Crystal, Symmetry, System, Method, Remark, Result, lab value
wurtzite MgO, "P63mc, #186", -, revPBE+D3(BJ), -, calculated smallest direct gap 3.414 eV, "MgO (magnesia, Fm-3m): band gap = 7.8 eV"
(100) orthorhombic Cu2GeTe3 surface, "Imm2, #44", 8.5 Å thick layer, r²SCAN, doubtful: it includes the strain energy of another functional's geometry, surface energy γ 0.35 J m⁻², -
B2 AlRh, -, "Mo replacing Al, dopant: Mo, 25%", PBE, -, lattice parameter along the a axis 3.051 Å; mean dopant–neighbour distance over the 8 closest atoms 2.642 Å; relative variation of the volume per atom 4.959 %, -
(010) monoclinic Cd3ZnSSe3 surface, "Cm, #8", 10.4 Å thick layer, WC, doubtful: it includes the strain energy of another functional's geometry, surface energy γ 0.31 J m⁻², -
CuNiSe2, P3m1, "neutral Ni vacancy (next to 3 Ni and 3 Se), 36-atom cell", LDA, -, density of states within about 0.4 eV of the Fermi energy 0.575 states/eV per atom, -
(010) orthorhombic Fe2GaN3 surface, "Imm2, #44", 14.2 Å thick layer, PBE, doubtful, mean nearest-neighbour (NN) spacing 1.821 Å; z_max − z_min of the slab's atomic positions 13.09 Å; closest atom–atom distance 1.712 Å, -
monoclinic PbGe2Si3C3Sn3, "Cm, #8", -, MS2, -, calculated band gap Eg 0.00 eV, -
rhombohedral ordered InSe0.5S0.5, "R3m, #160", "2D slab, 1L", PBE+D3, doubtful, ionisation energy 6.15 eV, -
tetragonal Zn3Ge, "I4/mmm, #139", -, PBEsol, doubtful: it includes the strain energy of another functional's geometry, formation energy 0.13 eV/atom, -
TiCo6Ge6, P6/mmm, "(10-11) surface, 3.8 Å film", r²SCAN, -, density of states within about 0.2 eV of the Fermi energy 0.987 states/eV per atom, -
orthorhombic Li7Pb2, "Cmmm, #65", -, WC, -, density of states within about 0.4 eV of the Fermi energy 0.191 states/eV per atom, -
Cr2AlB2 MAB phase, -, -, PBEsol, -, lattice parameter along the a axis 2.904 Å; lattice parameter b 10.97 Å; cell length c 2.901 Å, "a = 2.939, b = 11.06, c = 2.971 Å (powder X-ray diffraction, on the paper's own axes)"
D022 ZrAl3, I4/mmm, -, PET-OMAD-S (machine-learned potential), -, atomic volume 17.3 Å3/atom, -
β-GaSe, -, -, PBE+D3(BJ), -, calculated smallest direct gap 0.849 eV, "smallest direct gap = 1.97 eV (powder, diffuse reflectance)"
Cs2PdI6, I4/mmm, "(100) surface, 4.6 Å film", PBE, -, ionisation energy 5.71 eV, -
(110) δ-TiH2 surface, "Fm-3m, #225", 7.8 Å thick layer, PBEsol, -, density of states within about 0.2 eV of the Fermi energy 0.497 states/eV per atom, -
monoclinic BiSbTe3, "C2/m, #12", "2D slab, 1L", LDA, -, calculated band gap Eg 0.76 eV, -
(010) rhombohedral ordered Mg0.4Zn0.6Te surface, "R3m, #160", 4.4 Å thick layer, PBE+D3, -, electron affinity 2.81 eV, -
BaSrCl4, P4/mmm, "(101) surface, 12.3 Å film", PBEsol, -, mean nearest-neighbour (NN) spacing 3.023 Å; z_max − z_min of the slab's atomic positions 10.38 Å; closest atom–atom distance 2.979 Å, -
cubic AgCuNiSn, "F-43m, #216", -, MACE-MPA-0 (machine-learned potential), -, isotropic shear modulus μ (Hill approximation) 25.29 GPa; Young's modulus (Voigt–Reuss–Hill average) 70.41 GPa; C11 116.2 GPa; C12 104.9 GPa; C44 59.96 GPa, -
LaLu2YO6, Pm, -, PBEsol, -, atomic volume 13.6 Å3/atom, -
tetragonal Ba3Si4, "P42/mnm, #136", "La replacing Ba (site 2 of 3), on 1 of 12 sublattice sites", PBEsol+D3(BJ), -, calculated energy separation between the highest filled and lowest empty states 0.000 eV, -
(10-10) rhombohedral CuZn surface, "R-3m, #166", 3.8 Å thick layer, MACE-MPA-0 (machine-learned potential), -, surface energy γ 1.00 J m⁻², -
MgZnO2, P3m1, "(11-20) surface, 6.5 Å film", PBE, doubtful: it includes the strain energy of another functional's geometry, surface energy γ 1.30 J m⁻², -
triclinic ordered Mg0.75Zn0.25S, "P-1, #2", -, r²SCAN, -, lattice parameter along the a axis 3.650 Å; lattice parameter b 6.318 Å; cell length c 6.327 Å; D_calc 3.216 g cm⁻³; mean nearest-neighbour (NN) spacing 2.566 Å; Zn–neighbour distance averaged over the 6 closest atoms 2.558 Å, -
trigonal CrMo3C2N2, "P-3m1, #164", -, PBEsol, doubtful, density of states within about 0.2 eV of the Fermi energy 0.397 states/eV per atom; isotropic shear modulus μ (Hill approximation) 267.2 GPa; Young's modulus (Voigt–Reuss–Hill average) 649.1 GPa; C11 675.7 GPa; C12 188.3 GPa; C13 213.9 GPa, -
rhombohedral MgCdTiSnO6, "R3, #146", -, r²SCAN, doubtful: it includes the strain energy of another functional's geometry, formation energy -2.43 eV/atom, -
(010) orthorhombic TiMo surface, "Cmmm, #65", 18.4 Å thick layer, PBE, -, density of states within about 0.2 eV of the Fermi energy 1.103 states/eV per atom, -
tetragonal MoNiAl4, "I4/mmm, #139", -, PBEsol, doubtful, density of states within about 0.4 eV of the Fermi energy 0.363 states/eV per atom, -
rhombohedral Sb2Se2Te, "R3m, #160", "neutral vacant Se site (3-fold site), in-plane strain: +3% biaxial, plane: (0001), cell size: 35 atoms, μi = μi(pure element)", PBE+D3, doubtful, defect formation enthalpy ΔHf 1.68 eV, -
monoclinic InGaSeTe, "Cm, #8", "2D slab, layer count 2", LDA, -, cleavage energy 0.33 J m⁻², -
NiIBr, R3m, "sheet, 1 layer", rev-vdW-DF2, -, mean nearest-neighbour (NN) spacing 2.615 Å; z_max − z_min of the atomic positions 2.919 Å; lattice parameter along the a axis 3.791 Å, -